Computed values

With GGA-PBE, we obtain for Rb4SeS4 (P-43m) a cell length a of 6.824 angstrom, a ρ of 2.869 g/cc, a mean NN distance of 2.835 angstrom and an average distance from Rb to its 7 nearest neighbors of 3.469 angstrom.

Calculations on W2MoGeSi5 (Cm) with r²SCAN yield a cell length a of 7.870 angstrom, a unit-cell parameter b of 4.565 angstrom, a unit-cell edge length c of 7.898 angstrom, a ρ of 9.133 g/cc, a mean NN distance of 2.587 angstrom and an interaxial angle β in the conventional cell of 119.9 deg.

Calculations on Cu2ZrWO6 (R-3) with GGA-PBEsol yield a cell length a of 5.190 angstrom, a unit-cell edge length c of 14.33 angstrom, a ρ of 7.424 g/cc, a mean NN distance of 1.960 angstrom and a shortest interatomic distance of 1.941 angstrom.

Calculations on substitutional phosphorus on the sulfur site (site 2 of 4) in NbW2SnS8 (P-6m2) (1 out of 24) with r2SCAN+rVV10 yield a cell length a of 3.317 angstrom, a unit-cell edge length c of 24.61 angstrom, an average nearest-neighbor distance at the 3-coordinate dopant site of 2.449 angstrom and a volumetric strain based on volume per atom of 0.178 %.

Calculations on substitutional iron on the platinum site in PtCu2 (P-3m1) (1 out of 9) with GGA-PBE yield a cell length a of 2.683 angstrom, a unit-cell edge length c of 6.400 angstrom, an average nearest-neighbor distance at the 12-coordinate dopant site of 2.661 angstrom and a volumetric strain based on volume per atom of -1.023 %.

With r²SCAN, we obtain for ordered In0.5Ga0.5AlSe3 (R3) a cell length a of 6.559 angstrom and a unit-cell edge length c of 17.70 angstrom.

With GGA-PBE, we obtain for Cd substituting for Ag (site 2 of 2) in epsilon-Ag3Sn (Pmmn) (1 in 24) a cell length a of 4.868 angstrom, a unit-cell parameter b of 6.107 angstrom, a unit-cell edge length c of 5.272 angstrom, an average nearest-neighbor distance at the 12-coordinate dopant site of 3.052 angstrom and a volumetric strain based on volume per atom of 0.840 %.

Calculations on ordered Cd0.4Zn0.6S (Cm) with GGA-PBEsol yield a cell length a of 6.761 angstrom, a unit-cell parameter b of 3.904 angstrom and a unit-cell edge length c of 16.34 angstrom.

Calculations on YNbO4 (P21) with GGA-PBEsol yield a cell length a of 5.158 angstrom, a unit-cell parameter b of 5.177 angstrom, a unit-cell edge length c of 5.333 angstrom, a ρ of 5.789 g/cc, a mean NN distance of 2.016 angstrom and an interaxial angle β in the conventional cell of 98.01 deg. When YNbO4 (C2/c) is measured, the density is 5.52 g/cm³.

Calculations on In2SeS (P3m1) with PBE+D3(BJ) yield a cell length a of 3.947 angstrom, a unit-cell edge length c of 16.29 angstrom, a ρ of 5.147 g/cc, a mean NN distance of 2.592 angstrom and an average layer-to-layer distance of 8.144 angstrom.

With GGA-PBEsol, we obtain for half-Heusler LaPtBi (F-43m) a cell length a of 6.866 angstrom, a ρ of 11.14 g/cc, a mean NN distance of 2.973 angstrom and an average distance from Bi to its 4 nearest neighbors of 2.973 angstrom. When LaPtBi (F-43m) is measured, a = 6.83 Å.

Calculations on Zn substituting for Ga in In3GaSe3S (P3m1) (1 in 4) with PBE+D3(BJ) yield a cell length a of 3.936 angstrom, a unit-cell edge length c of 15.96 angstrom, an average nearest-neighbor distance at the 4-coordinate dopant site of 2.515 angstrom and a volumetric strain based on volume per atom of -1.052 %.

Calculations on WTaGeSi3 (P4mm) with GGA-PBEsol yield a cell length a of 3.254 angstrom, a unit-cell edge length c of 8.078 angstrom, a ρ of 10.13 g/cc, a mean NN distance of 2.642 angstrom and an average distance from W to its 10 nearest neighbors of 2.667 angstrom.

With GGA-PBE, we obtain for substitutional fluorine on the oxygen site (next to 4 Zn) in ordered Mg0.25Cd0.25Zn0.5O (P3m1) (1 out of 16) a cell length a of 3.377 angstrom, a unit-cell edge length c of 11.06 angstrom, an average nearest-neighbor distance at the 4-coordinate dopant site of 2.225 angstrom and a volumetric strain based on volume per atom of 1.712 %.

With PBE+D3(BJ), we obtain for CuSn3O4 (Pmm2) a cell length a of 3.941 angstrom, a unit-cell parameter b of 7.424 angstrom, a unit-cell edge length c of 4.692 angstrom, a ρ of 5.850 g/cc, a mean NN distance of 2.072 angstrom and an average layer-to-layer distance of 4.692 angstrom.

With GGA-PBEsol, we obtain for substitutional tin on the germanium site in PdNiGeSi (Pmm2) (12.5% Sn doping) a cell length a of 3.303 angstrom, a unit-cell parameter b of 3.304 angstrom, a unit-cell edge length c of 4.998 angstrom, an average nearest-neighbor distance at the 10-coordinate dopant site of 2.689 angstrom and a volumetric strain based on volume per atom of 1.640 %.